Simulation summary

Ti7Ca2O16 [R-3, #148] by DFT (r2SCAN) (remark: without LO-TO splitting) => highest phonon wavenumber at q = 0 (without LO–TO splitting) 808 1/cm
CuMoO3F2 [P21/m] by DFT (r2SCAN) (remark: without LO-TO splitting) => highest phonon wavenumber at q = 0 (without LO–TO splitting) 978 1/cm
BaB2Te2S6 [P-1, #2] by r2SCAN+rVV10 (remark: has imaginary modes; without LO-TO splitting) => highest phonon wavenumber at q = 0 (without LO–TO splitting) 973 1/cm
Hf2As2O12S [Cc, #9] by DFT (r2SCAN) (remark: has imaginary modes; without LO-TO splitting) => highest phonon wavenumber at q = 0 (without LO–TO splitting) 1204 1/cm
VScO4 [C2/m, #12] by DFT (r2SCAN) (remark: has imaginary modes; without LO-TO splitting) => highest phonon wavenumber at q = 0 (without LO–TO splitting) 935 1/cm [experiment: VScO4 (I41/a): highest zone-centre phonon 826.1 cm⁻¹ (powder, Raman)]
CaPO3 [P21/c, #14] by DFT (r2SCAN) (remark: without LO-TO splitting) => highest phonon wavenumber at q = 0 (without LO–TO splitting) 1125 1/cm
CdCu2SiSe4 [Pmn21, #31] by DFT (r2SCAN) (remark: without LO-TO splitting) => highest phonon wavenumber at q = 0 (without LO–TO splitting) 412 1/cm
Lu3Se4O12F [P63, #173] by DFT (r2SCAN) (remark: without LO-TO splitting) => highest phonon wavenumber at q = 0 (without LO–TO splitting) 890 1/cm